Simulation summary

r²SCAN0 gives tetragonal silver gallium sulfide (at the r2SCAN geometry) a calculated smallest direct gap of 3.22 eV. Experiment gives it a band gap of 2.6 eV (chalcopyrite, direct, approximate).

vdW-DF3-opt2 gives LaPO4 (lanthanum phosphate) (P21/c, no. 14) an enthalpy of formation of -3.2 eV per atom. As measured, LaPO4 (P21/c) has a formation enthalpy of -1994 kJ/mol (powder, 298 K, oxide melt solution calorimetry).